rev-vdW-DF2 gives CrSeTe [P3m1] (+0.75% shear strain between [0001] and [11-20]) a magnetization M of 0.78 μB per atom.

PBE0@PBE gives cubic distrontium silicide a calculated smallest direct gap of 1.435 eV.

PBE predicts that Li2CoSn [P-3m1] has a largest atomic spin magnetic moment of 0.660 μB.

Experiment gives CuSe (P63/mmc) a volume of 19.31 Å³/atom (diffraction). LDA gives copper(II) selenide [Pmmn] an average volume per atom of 17.0 Å³ per atom.

r2SCAN predicts that YLuRu6C4 [P6/mmm] (+1.5% biaxial strain in the (0001) plane) has an average volume per atom of 12.7 Å³ per atom.

r2SCAN predicts that B1 magnesium oxide (at 1.5 GPa) has an effective mass of electrons of 0.37 m_e.

PBEsol gives ordered In0.5Al0.5As0.5P0.5 [Pmm2] (-3% biaxial strain in the (001) plane) an effective mass of electrons of 0.30 m_e.

PBEsol predicts that NaAuB2Te4 [I422] (on the lattice of NaAgB2Te4) has a ⟨d_NN⟩ of 2.461 Å and an average of the 10 shortest interatomic distances from the Au site of 3.218 Å.

r2SCAN predicts that β-tin nitride [P63/m] (-1.5% uniaxial strain along [0001]) has an energy relative to the unstrained structure of 2.656 meV/atom and a uniaxial stress (tension positive) of -3.495 GPa.

PBE gives ferroelectric LiNbO3 [R3c] (+1.6% uniaxial strain along [11-20]) an average transverse strain of -0.355 %.

PBE gives MoFeCuZn [P4mm] (remark: doubtful: it includes the strain energy of another functional's geometry) a ΔH_f of 0.16 eV atom⁻¹.

HSE03 predicts that a two-dimensional crystal of Ge2PBr (+2% biaxial strain in its plane) has a CBM depth below vacuum of 4.25 eV.

As measured, SnO (P4/nmm) has a formation enthalpy of -286 kJ/mol (tetragonal). r2SCAN predicts that α-tin monoxide [P4/nmm] (remark: doubtful: it includes the strain energy of another functional's geometry) has a ΔH_f of -1.39 eV atom⁻¹.

r2SCAN predicts that BaSrTi2O6 [Amm2] (remark: doubtful: it includes the strain energy of another functional's geometry) has a ΔH_f of -3.22 eV atom⁻¹.

PBEsol predicts that Sn3SeTe2 [P-3m1] (+1.2% biaxial strain in the (0001) plane) has a unit-cell parameter a of 4.417 Å, a unit-cell parameter c of 10.54 Å, a crystal density of 6.434 g/cm^3, a ⟨d_NN⟩ of 3.075 Å, a shortest center-to-vertex distance in the Te coordination polyhedron of 3.144 Å and a largest Te–ligand distance in the first coordination shell of 3.145 Å.

MACE-MPA-0 (machine-learned potential) gives ordered Ba0.5Sr0.5Sb2O6 [P2/m] (+2.25% uniaxial strain along [100]) an average volume per atom of 15.9 Å³ per atom.

PBE0@PBE predicts that BaMgF2Br2 [Cm] (on the lattice of BaMgF2Cl2) has a calculated smallest direct gap of 6.109 eV.

PBE predicts that RuCo2NiSi8 [R3m] (+2.25% biaxial strain in the (0001) plane) has a calculated band gap of 0.00 eV.

PET-OMat-S (machine-learned potential) gives BaMgTa2N4 [I-4m2] (remark: without LO-TO splitting) a maximum zone-center phonon frequency (no LO-TO splitting) of 642 cm^-1.

HSE06@PBE gives a two-dimensional crystal of indium monoselenide (-1.6% uniaxial strain in its plane, at right angles to a shortest lattice vector) a CBM depth below vacuum of 4.27 eV.

PBEsol gives CsCl-type cobalt monosilicide an average volume per atom of 10.4 Å³ per atom.

PET-OMat-S (machine-learned potential) gives SnSi5C6 [P3m1] (remark: without LO-TO splitting) a maximum zone-center phonon frequency (no LO-TO splitting) of 919 cm^-1.

BLYP gives MoTi [Pm-3m] an average DOS within approximately ±0.2 eV of the Fermi level of 1.847 states/eV per atom, a mean carrier speed at the Fermi energy of 3.968 10⁵ m/s, a C11 of 195.1 GPa, a C12 of 142.1 GPa and a C44 of -10.83 GPa.

PET-MAD-S 1.6 (machine-learned potential) gives ordered Hf0.75Ti0.25N [R-3m] (+3% biaxial strain in the (0001) plane, other dimensions held) an energy relative to the unstrained structure of 30.44 meV/atom and a mean in-plane stress (negative in compression) of 13.65 GPa.

PBEsol predicts that VCuI2F [C2/m] (at 1.5 GPa) (remark: doubtful: differences from other cells or methods may come from unequal k-meshes, smearings or other settings) has a largest atomic spin magnetic moment of 1.884 μB.

PBE+D3(BJ) predicts that ordered AlSe0.75S0.25 [P3m1] (on the lattice of Ga4Se3S) has a calculated smallest direct gap of 1.821 eV.

PW91 predicts that GeSi3 [P3m1] has a calculated band gap of 0.48 eV.

PBE gives IrCo [P63/mmc] (remark: not the ground state) a magnetization M of 0.86 μB per atom.

LAK gives lithium aluminum telluride [R3m] an effective mass of electrons of 0.17 m_e.

PBE predicts that Ba4AlSn3 [Pmm2] (+1.2% biaxial strain in the (001) plane) has an average volume per atom of 40.4 Å³ per atom.

LDA predicts that CaCu5-type lanthanum pentanickel (at 16 GPa) (remark: doubtful) has a magnetization M of 0.00 μB per atom.

PBEsol gives a two-dimensional crystal of vanadium diselenide a magnetization M of 0.10 μB per atom.